formula & symmetry & case & experiment & functional & remark & result \\
\hline
HfSi2N4 & R3m & - & - & DFT-PBEsol & doubtful & lattice constant c 14.91 Å \\
AlCuAuPt & No. 47 & external pressure of 9 GPa & - & DFT-r2SCAN & - & density of states within about 0.2 eV of the Fermi level 0.324 states/eV per atom \\
hcp magnesium & No. 194 & biaxially strained by -1% in the (0001) plane & unstrained Mg (P63/mmc): volume = 23.79 Å³/atom (diffraction) & PW91 & - & volume 22.6 Å³ per atom \\
Al$_{3}$Ga$_{5}$Se$_{8}$ & No. 156 & - & - & DFT-r2SCAN & - & hole mass (harmonic mean over directions) 0.382 m_e \\
CoC$_{2}$N$_{2}$S$_{2}$ & - & free-standing 2D crystal, ΔL/L$_{0}$ = +6% along the in-plane direction orthogonal to a shortest lattice vector, other dimensions clamped & - & DFT-PBEsol & - & work function 5.09 eV \\
W$_{2}$NbTa$_{2}$C$_{5}$ & No. 166 & +3% (0001) biaxial strain, out-of-plane dimension fixed & - & DFT-PBEsol & - & energy relative to the unstrained cell 46.02 meV/atom; mean in-plane stress, positive in tension 21.70 GPa \\
GaInP$_{2}$ & No. 156 & external pressure of 6 GPa & - & DFT-PBEsol & - & volume 21.1 Å³ per atom \\
3C-gallium phosphide & - & - & highest zone-centre phonon = 364.2 cm⁻¹ (far-infrared ellipsometry) & DFT-PBEsol & without LO-TO splitting & top optical phonon 357 cm⁻¹ \\
CoCl$_{2}$ (cobalt(II) chloride) & - & free-standing 2D crystal & - & DFT-PBEsol & - & mean in-plane Young's modulus of the sheet 16.35 N/m; largest spin moment on one atom 2.430 μB \\
quadruple perovskite Cu$_{3}$Mn$_{4}$DyO$_{12}$ & - & - & - & PBE+U & - & lattice constant a 7.415 Å \\
Mn$_{2}$CuSbSe$_{4}$ & No. 8 & - & - & MACE-MPA-0+D3(BJ) (machine-learned potential) & - & volume 23.4 Å³ per atom \\
ScLiAg$_{2}$Cl$_{6}$ & No. 225 & - & - & TASK & - & calculated smallest direct gap 3.849 eV \\